Calculated properties

gallium telluride, 2D slab, both in-plane lattice constants changed by +3%
functional: PBE+D4
ionization energy: 5.2 eV

CoCu (P2/m)
functional: MACE-MPA-0 (machine-learned potential)
volume: 11 Å³/atom

protactinium oxytribromide (C2/m, #12), +3.6% [100]/[010] shear strain
functional: r2SCAN+D3(BJ)
remark: without LO-TO splitting
highest zone-center phonon frequency: 579 cm-1

LuBa₂Cu₃O₆ (lutetium barium copper oxide) (P4/mmm, #123), biaxially strained by -0.8% in the (001) plane
functional: r²SCAN
strain normal to the (001) plane: 0.696 %

Mg₄As₂O₉ (P3̄c1, #165), biaxially strained by -3.6% in the (0001) plane
functional: PBE
lattice constant a: 4.885 Å
lattice constant c: 13.95 Å
density: 4.505 g/cm³
mean distance to the nearest neighbour: 1.874 Å
shortest distance from Mg to its first shell of neighbours: 1.979 Å
longest distance from Mg to its first shell of neighbours: 2.176 Å

Rb-Fe-Bi compound RbFe₂Bi₂ (I4/mmm, #139), spin-paired calculation
functional: r²SCAN
density of states within about 0.4 eV of the Fermi level: 1.170 states/eV per atom

Li₃AgAuF₅ (lithium silver gold fluoride) (Imm2, #44)
functional: vdW-DF2
formation energy: -2.4 eV/atom

silicon-III
functional: Tersoff (force field)
bulk modulus: 96 GPa
measured: bulk modulus 117 GPa (Si-III (bc8), pressure derivative fixed at 5, compression)

ordered PbS₀.₅Se₀.₅ (R3̄m, #166)
functional: PET-OMat-S (machine-learned potential)
shear modulus (Hill average): 24.32 GPa
Young's modulus (Hill average): 62.45 GPa
elastic constant C11: 79.47 GPa
elastic constant C12: 27.16 GPa
elastic constant C13: 38.28 GPa
elastic constant C33: 66.81 GPa

ZrVS₄ (zirconium vanadium sulfide) (Pc, #7), spin-paired calculation
functional: PBEsol
lattice constant a: 5.843 Å
lattice constant b: 6.162 Å
lattice constant c: 5.746 Å
density: 4.342 g/cm³
mean distance to the nearest neighbour: 2.389 Å

calcium titanate (R3m, #160)
functional: rigid-ion Morse (force field)
remark: doubtful
volume: 11 Å³/atom
measured: CaTiO3 (Pnma): volume 11.17 Å³/atom (diffraction)

α-lithium oxide, biaxially strained by +3.6% in the (110) plane
functional: PET-MAD-S 1.6 (machine-learned potential)
energy relative to the unstrained cell: 13.10 meV/atom
mean in-plane stress, positive in tension: 6.785 GPa

RuNiSi₄ (ruthenium nickel silicide) (R3̄m, #166)
functional: optB86b-vdW
density of states within about 0.2 eV of the Fermi level: 0.349 states/eV per atom

PbCdS₂ (lead cadmium sulfide) (P3m1, #156)
functional: mBJ
calculated band gap: 2.1 eV

ScVPSb (P6₃mc, #186)
functional: PBE
remark: doubtful
density of states within about 0.2 eV of the Fermi level: 0.336 states/eV per atom

InSbSeTe2, sheet
functional: PBE
calculated smallest direct gap: 0.688 eV

ZrTi3O8 (P-4m2), -2.4% biaxial strain in the (110) plane
functional: rev-vdW-DF2
energy relative to the unstrained cell: 9.207 meV/atom
mean in-plane stress, positive in tension: -4.999 GPa

CrN (I4/mmm)
functional: r²SCAN
largest spin moment on one atom: 2.656 μB
measured: CrN (orthorhombic, Pnma): ordered moment 2.4 μB (for Cr)

HfNb2N3 (P2/m), at 5 GPa
functional: revTPSS
density of states within about 0.4 eV of the Fermi level: 0.397 states/eV per atom

Zn₃SSe₂ (Immm, #71)
functional: PET-OMat-S (machine-learned potential)
formation energy: -0.4 eV/atom

N-phase sodium niobate
functional: LAK
calculated smallest direct gap: 3.475 eV
measured: NaNbO3 (Pbcm): smallest direct gap 4.45 eV (295 K, spectroscopic ellipsometry)

scheelite hafnium germanate, uniaxial [110] strain of +1.5%
functional: r²SCAN
energy relative to the unstrained cell: 2.168 meV/atom
uniaxial stress, positive in tension: 4.488 GPa

GaBNAs (P-6m2), on the lattice of AlBNAs
functional: r2SCAN+D3(BJ)
calculated band gap: 0.3 eV

Ga₂AlAs₃ (gallium aluminum arsenide) (P3m1, #156), biaxially strained by -1.5% in the (0001) plane
functional: GFN1-xTB (tight binding)
volume: 23 Å³/atom